Stillinger-Weber (force field) predicts that CdHg5Se2Te4 (space group Cm) (at 2 GPa) (remark: without LO-TO splitting) has a top zone-centre optical mode of 236 cm⁻¹. DFT (PBEsol) gives RbPCl3F (space group P1) (remark: without LO-TO splitting) a top zone-centre optical mode of 765 cm⁻¹. r2SCAN meta-GGA predicts that Pb5SrTe6 (space group C2/m) (remark: without LO-TO splitting) has a top zone-centre optical mode of 123 cm⁻¹. DFT (PBEsol) gives HgMgS2 (space group Pmc2_1) (remark: without LO-TO splitting) a top zone-centre optical mode of 350 cm⁻¹. r²SCAN+D3(BJ) predicts that MnCaAs (space group P4/nmm) (using the BaMnAs cell parameters) (remark: doubtful: it relaxed to a cell whose proportions differ from the given one's by over 8%; without LO-TO splitting) has a top zone-centre optical mode of 203 cm⁻¹. SevenNet-l3i5+D3(BJ) (machine-learned potential) gives TiP2O6F2 (space group P-3) (remark: without LO-TO splitting) a top zone-centre optical mode of 1096 cm⁻¹. r2SCAN meta-GGA predicts that AgPdZr4 (space group I422) (remark: without LO-TO splitting) has a top zone-centre optical mode of 237 cm⁻¹. WC predicts that Ag2CaGe2 (space group I4/mmm) (remark: without LO-TO splitting) has a top zone-centre optical mode of 273 cm⁻¹. DFT (PBEsol) gives Zn3PbTe4 (space group P-43m) (remark: without LO-TO splitting) a top zone-centre optical mode of 163 cm⁻¹. HSE06+D3 gives Se2S (space group C2) (+0.5% (010) biaxial strain) (remark: without LO-TO splitting) a top zone-centre optical mode of 371 cm⁻¹. DFT (PBEsol) predicts that W2SiGe (space group Cmmm) (remark: without LO-TO splitting) has a top zone-centre optical mode of 393 cm⁻¹. PET-MAD-S 1.6 (machine-learned potential) gives SnGe2Si2 (space group Cm) (remark: without LO-TO splitting) a top zone-centre optical mode of 461 cm⁻¹. DFT (PBEsol) gives Cd3Mg2S4Se (space group R3m) (+0.75% (10-10) biaxial strain) (remark: without LO-TO splitting) a top zone-centre optical mode of 364 cm⁻¹. MACE-MPA-0 (machine-learned potential) predicts that Pb2Sn2HgS5 (space group Cm) (remark: without LO-TO splitting) has a top zone-centre optical mode of 340 cm⁻¹. rVV10 predicts that ZrSSe (space group R-3m) (using the PtSSe cell parameters) (remark: without LO-TO splitting) has a top zone-centre optical mode of 347 cm⁻¹. r2SCAN meta-GGA gives Ag2Zn2TeO6 (space group C2/m) (at 4 GPa) (remark: without LO-TO splitting) a top zone-centre optical mode of 658 cm⁻¹. DFT (PBEsol) gives Ag2Rh3Sb (space group P-3m1) (remark: without LO-TO splitting) a top zone-centre optical mode of 216 cm⁻¹. DFT-LDA gives ZrLiRbF6 (space group P312) (remark: without LO-TO splitting) a top zone-centre optical mode of 586 cm⁻¹. rev-vdW-DF2 gives AuSn2 (space group Pnnm) (remark: doubtful: it relaxed to a cell whose proportions differ from the given one's by over 8%; without LO-TO splitting) a top zone-centre optical mode of 154 cm⁻¹. DFT (PBEsol) predicts that SnSiS2Se2 (space group C2) (remark: without LO-TO splitting) has a top zone-centre optical mode of 520 cm⁻¹. rVV10 gives hexagonal Sb2Te (space group P-3m1) (+0.8% [1-100] uniaxial strain) (remark: without LO-TO splitting) a top zone-centre optical mode of 161 cm⁻¹. When Sb2Te (P-3m1) is measured, the highest zone-centre phonon is 162 cm⁻¹ (film, Raman at room temperature). HSE06+D3(BJ) gives PSeBr (space group R3m) (remark: without LO-TO splitting) a top zone-centre optical mode of 394 cm⁻¹. r2SCAN meta-GGA gives CuGeSbTe (space group R3m) (+1.2% shear strain between [0001] and [11-20]) (remark: without LO-TO splitting) a top zone-centre optical mode of 237 cm⁻¹. MACE-MPA-0 (machine-learned potential) gives La4Ag2O (space group I4/mmm) (remark: without LO-TO splitting) a top zone-centre optical mode of 218 cm⁻¹. HSE06 hybrid DFT predicts that Pb3Mg2S3Se2 (space group R-3m) (+2% (10-10) biaxial strain) (remark: without LO-TO splitting) has a top zone-centre optical mode of 303 cm⁻¹. HSE06 hybrid DFT gives FeV2 (space group P-3m1) (remark: without LO-TO splitting) a top zone-centre optical mode of 327 cm⁻¹. PET-OMat-S (machine-learned potential) gives GaZn2Ti3 (space group P4/mmm) (remark: without LO-TO splitting) a top zone-centre optical mode of 249 cm⁻¹. SevenNet-0 (machine-learned potential) gives Zn4Au2Pt3Rh3 (space group I4/mmm) (remark: without LO-TO splitting) a top zone-centre optical mode of 203 cm⁻¹. MACE-MPA-0 (machine-learned potential) predicts that SrPbTi2SnO8 (space group Cm) (on the lattice of SrCaTi2SnO8) (remark: without LO-TO splitting) has a top zone-centre optical mode of 645 cm⁻¹. r2SCAN meta-GGA predicts that ReSTe (space group F-43m) (remark: without LO-TO splitting) has a top zone-centre optical mode of 449 cm⁻¹. GAM gives Pd2YGe2 (space group I4/mmm) (+1% [100] uniaxial strain) (remark: without LO-TO splitting) a top zone-centre optical mode of 261 cm⁻¹. DFT (PBEsol) gives CdMgSSe (space group P3m1) (remark: without LO-TO splitting) a top zone-centre optical mode of 311 cm⁻¹.